Calculated properties

formula & space group & measured & functional & volume per atom [A^3/atom] \\
\hline
Li$_2$TiCl$_6$ & #162 & - & r2SCAN+rVV10 & 21.0 \\
Li2ThN2 & P-3m1 & Li2ThN2 (P-3): volume = 13.11 Å³/atom (diffraction) & r2SCAN+rVV10 & 12.9 \\
MoNi$_2$P$_3$ & #164 & - & DFT (r2SCAN) & 13.0 \\
TiOCl2 & C2/m & - & r2SCAN+rVV10 & 19.1 \\
Na$_3$BaLaO$_4$ & #12 & - & DFT (r2SCAN) & 17.4 \\
Cd$_2$SbO$_2$(PO$_4$) & #36 & - & DFT (r2SCAN) & 13.7 \\
ZrTiSi & #139 & - & r2SCAN+rVV10 & 17.6 \\
CaLu2O4 & Pnma & volume = 13.29 Å³/atom (diffraction) & DFT (r2SCAN) & 13.1 \\
CsLaS$_2$ & #166 & - & r2SCAN+rVV10 & 32.3 \\
RaAl2Ge2 & I4/mmm & - & DFT (r2SCAN) & 24.8 \\
Y2Ir2Cd & Immm & - & DFT (r2SCAN) & 21.4 \\
Ba$_2$VN$_3$ & #64 & - & DFT (r2SCAN) & 18.4 \\
Ca$_3$Cu$_2$Si$_2$ & #166 & - & DFT (r2SCAN) & 24.3 \\
SrPd$_5$ & #191 & volume = 18.66 Å³/atom (diffraction) & DFT (r2SCAN) & 18.6 \\
CeZrSb & #139 & - & r2SCAN+rVV10 & 27.2 \\
Sc2MgPo2Te2 & R-3m & - & r2SCAN+rVV10 & 30.4 \\